{"compound": "TiO(SeO3)", "space_group": "P21/c, monoclinic", "method": "HSE", "calculated band gap [eV]": 4.2}
{"compound": "CaSn2F6", "space_group": "P1, triclinic", "method": "r2SCAN+rVV10", "average volume per atom [Å^3/atom]": 15, "measured": "CaSn2F6 (P-1): volume = 16.73 Å³/atom (diffraction)"}
{"compound": "Si2H(OH)", "space_group": "Cm", "method": "r2SCAN+rVV10", "average volume per atom [Å^3/atom]": 15}
{"compound": "Ca2ThSb2I2", "space_group": "R-3m, rhombohedral", "system": "carriers: electrons", "method": "a calculation of masses (PBEsol's bands fitted to HSE06's, without spin-orbit coupling)", "effective mass m* of electrons along the axis of smallest mass from the HSE06 hybrid functional [m_e]": 0.32, "me* (HSE06, heaviest direction) [m_e]": 1.98, "electron density-of-states effective mass (HSE06) [m_e]": 1.50, "assured electron density-of-states effective mass (HSE06) [m_e]": 1.50, "HSE06 Fermi surface complexity factor for electrons": 6.1, "assured HSE06 conduction-band complexity factor": 6.1}